Hf3CrMn2 [Fd-3m] by PBE => total magnetic moment per atom 0.14 μB per atom
Fe7PtMnNi5 [P4mm] by r²SCAN => total magnetic moment per atom 1.89 μB per atom
FeNi [R-3m] by rVV10 => total magnetic moment per atom 1.58 μB per atom; vs measured: Fe0.5Ni0.5 (alloy, Fm-3m): saturation moment per atom 1.69 μB (experimental value quoted from Swartzendruber et al.)
RuCoAg2 [Fm-3m] by PBEsol => total magnetic moment per atom 0.84 μB per atom
LiCo6Ge6 [P6/mmm] by PBE => total magnetic moment per atom 0.00 μB per atom
Sr2GeMnO6 [P-3m1], in the Sr2PbMnO6 lattice by PBE => total magnetic moment per atom 0.30 μB per atom
VSeTe [P3m1], in the NbSeTe lattice by LDA => total magnetic moment per atom 0.25 μB per atom
KLuMn2F8 [I422] by PBE+U => total magnetic moment per atom 0.00 μB per atom
GdScTe2 [R-3m], ε_[1-100] = -0.8%, uniaxial by PBEsol => total magnetic moment per atom 1.69 μB per atom
Hf3Co3Ge2Si [P-6] by PBEsol => total magnetic moment per atom 0.03 μB per atom
Na4Tl2Cr2O7 [P2/c] by PBE+U => total magnetic moment per atom 0.27 μB per atom
Ir2CoAl [P3m1] by PBEsol (remark: doubtful) => total magnetic moment per atom 0.28 μB per atom
LuMn2O4 [I41/a] by r²SCAN => total magnetic moment per atom 0.00 μB per atom
ZrVS4 [P-6m2], (0001) in-plane biaxial strain of +1% by HSE03 => total magnetic moment per atom 0.18 μB per atom
B2 TiCo [Pm-3m] by WC (remark: doubtful: the cell isn't fully relaxed) => total magnetic moment per atom 0.00 μB per atom
ReTiMo2Te8 [Pmm2] by r²SCAN => total magnetic moment per atom 0.06 μB per atom